- orthorhombic Ge2N2O (space group Imm2, No. 44): PBEsol+D3 volume 13.3 Å³ per atom [observed: Ge2N2O (Cmc21): volume = 13.68 Å³/atom (diffraction)]
- trigonal MoP (molybdenum phosphide) (space group P3m1, No. 156), Mo-site W, under +1.2% of biaxial strain in the (0001) plane, 1 in 18: PBEsol density of states within about 0.4 eV of the Fermi level 0.405 states/eV per atom
- orthorhombic IrCu5Al6 (space group Pmmm, No. 47), neutral missing Cu atom (next to 8 Al and 6 Cu), 24-atom cell, from the pure elements: r2SCAN formation energy 0.36 eV
- trigonal Sn2GeSi9 (space group P31m, No. 157): PBE (remark: doubtful: the gap is so narrow that the bands may be inverted) hole mass (harmonic mean over directions) 0.180 m_e